Simulation summary

Sc<sub>4</sub>Se<sub>5</sub>S [Fdd2] was studied in DFT-PBEsol, where its E<sub>f</sub> equals -1.8 eV/atom.
In<sub>3</sub>As<sub>2</sub>Sb [P6<sub>3</sub>mc] was studied in LAK (remark: doubtful: it includes the strain energy of another functional's geometry), where its E<sub>f</sub> equals -0.4 eV/atom.
Within DFT-HSE06, WAg<sub>3</sub> [Pmmm] (remark: without LO-TO splitting) is found to have a highest-frequency Γ mode without LO–TO splitting of 178 cm⁻¹.
RbAgZnO<sub>2</sub> [I4mm] was studied in HISS, where its computed smallest direct gap equals 2.155 eV.
Within DFT-r2SCAN, Sc<sub>2</sub>GaAlN<sub>4</sub> [P4mm] is found to have a lowest Γ-point phonon frequency excluding acoustic modes (imaginary reported as negative) of -68.65 cm⁻¹.
Mg<sub>3</sub>Cd<sub>3</sub>S<sub>5</sub>Se [P3m1] was studied in PET-OMAD-S (machine-learned potential), where its bulk modulus K equals 56 GPa.
LaCoH<sub>6</sub> [R-3m] ((0001)-plane biaxial strain: -0.5%) was studied in rMGGAC, where its computed E<sub>g</sub> equals 2.3 eV.
Zr<sub>3</sub>C<sub>2</sub> [R3m] was studied in optB88-vdW, where its density of states within about 0.2 eV of the Fermi energy equals 0.547 states/eV per atom.
Within DFT-PBEsol, W<sub>2</sub>Al [I4/mmm] (lattice fixed to that of V<sub>2</sub>Al) is found to have a lowest Γ-point phonon frequency excluding acoustic modes (imaginary reported as negative) of 173.3 cm⁻¹.
ZnO [F-43m] was studied in Tersoff (force field), where its volume per atom equals 12 Å3/atom. Measurements on ZnO (P63mc) find a volume of 11.90 Å³/atom (293 K, diffraction).
CsNa<sub>2</sub>LaBr<sub>6</sub> [R3] was studied in TPSS, where its computed smallest direct gap equals 4.240 eV.
Ga3BP4 [R3m] (+1% uniaxial strain along [0001]) was studied in DFT-PBEsol, where its computed smallest direct gap equals 0.762 eV.
B3N2As [I-4m2] (-3.6% uniaxial strain along [001]) was studied in DFT-r2SCAN, where its strain-induced change in total energy equals 16.39 meV/atom and its uniaxial stress (+ tensile, − compressive) equals -17.27 GPa.
Within r2SCAN+rVV10, V<sub>5</sub>Cr [P4/mmm] (lattice fixed to that of Ta<sub>5</sub>Cr) (remark: doubtful) is found to have a density of states within about 0.2 eV of the Fermi energy of 1.253 states/eV per atom, a near-E<sub>F</sub> spin polarization of -16.08 % and a largest local magnetic moment (spin contribution) of 3.333 Bohr magnetons.
Within DFT-PBEsol, YAl2N3 [Cmc21] is found to have a lowest Γ-point phonon frequency excluding acoustic modes (imaginary reported as negative) of 146.3 cm⁻¹, an average κ<sub>L</sub> at 300 K of 16.95 W/mK and a mean κ<sub>lat</sub> of the monoisotopic crystal at T = 300 K of 16.96 W/mK.
Within PBEsol+DMFT, NiPt [Pm-3m] is found to have a largest local d moment surviving at long times in the paramagnet of 0.330 Bohr magnetons, a maximum instantaneous local moment of a d shell of 1.068 Bohr magnetons and a mass enhancement m*/m of 1.528.
Within r2SCAN+D3(BJ)-ATM, MgTiAu<sub>2</sub>Si<sub>2</sub> [P-6m2] is found to have a net magnetization of 0.0 Bohr magnetons per atom.
Within r2SCAN+rVV10, AgSn<sub>2</sub> [R-3m] is found to have a product of resistivity and electron mean free path along the c direction of 11.53 10⁻¹⁶ Ω m².
PtRhCu<sub>6</sub> [P4/mmm] was studied in MACE-MPA-0 (machine-learned potential), where its volume per atom equals 13 Å3/atom.
Within r2SCAN+D4, CaCu<sub>2</sub>SiTe<sub>4</sub> [I-42m] is found to have a lowest Γ-point phonon frequency excluding acoustic modes (imaginary reported as negative) of 25.11 cm⁻¹, a one-third of the trace of the high-frequency dielectric tensor of 8.546 and a direction-averaged n(0) of 2.923.
Within DFT-r2SCAN, Sc2Ge [P63/mmc] is found to have a ρ<sub>calc</sub> of 4.603 g/cm3, a mean NN distance of 2.828 angstrom, an a-axis lattice constant of 4.774 angstrom, a lattice parameter c of 5.942 angstrom and an average Ge-site bond length (11 nearest neighbors) of 3.000 angstrom.
TaMo<sub>7</sub> [Im-3m] was studied in DFT-HSE06, where its computed E<sub>g</sub> equals 0.0 eV.
PdNi<sub>2</sub>AgSn<sub>2</sub> [Cmmm] ((100)-plane biaxial strain: +1.6%) was studied in PET-OMat-S (machine-learned potential), where its strain-induced change in total energy equals 4.107 meV/atom and its avg. in-plane stress (+ = tension) equals 2.288 GPa.
Within DFT-PBEsol, V2InN [R-3m] is found to have an E<sub>f</sub> of -0.7 eV/atom.
Within optPBE-vdW, LuH<sub>2</sub>Cl [R-3m] is found to have a bulk modulus K of 41 GPa.
Within DFT-PBEsol, ZnGeSe<sub>3</sub> [R-3] is found to have a density of states within about 0.2 eV of the Fermi energy of 0.121 states/eV per atom, a Hill shear modulus of 14.20 GPa, a Young's modulus (Voigt–Reuss–Hill average) of 37.70 GPa, an elastic modulus C<sub>11</sub> of 123.2 GPa, an elastic modulus C<sub>12</sub> of 54.24 GPa and an elastic modulus C<sub>13</sub> of 15.10 GPa.
Within OFR2, AgNi2VS4 [P-42m] (remark: doubtful: it includes the strain energy of another functional's geometry) is found to have an E<sub>f</sub> of -0.6 eV/atom.
Within HSEsol, CsLaTeSe [R3m] is found to have a computed E<sub>g</sub> of 2.4 eV.
Within DFT-HSE06, In<sub>5</sub>NP<sub>3</sub>As [R3m] (remark: doubtful: it includes the strain energy of another functional's geometry) is found to have an E<sub>f</sub> of -0.1 eV/atom.
Within DFT-r2SCAN, InGa4AlN6 [P3m1] is found to have a harmonic mean of the directional hole effective masses of 0.654 m₀.
In<sub>5</sub>As<sub>4</sub>Sb [I-4m2] was studied in PET-OMAD-S+D3(BJ) (machine-learned potential), where its lowest Γ-point phonon frequency excluding acoustic modes (imaginary reported as negative) equals 34.70 cm⁻¹.
Within DFT-HSE06, AgHgAsO4 [I-4, tetragonal] is found to have a computed E<sub>g</sub> of 1.7 eV.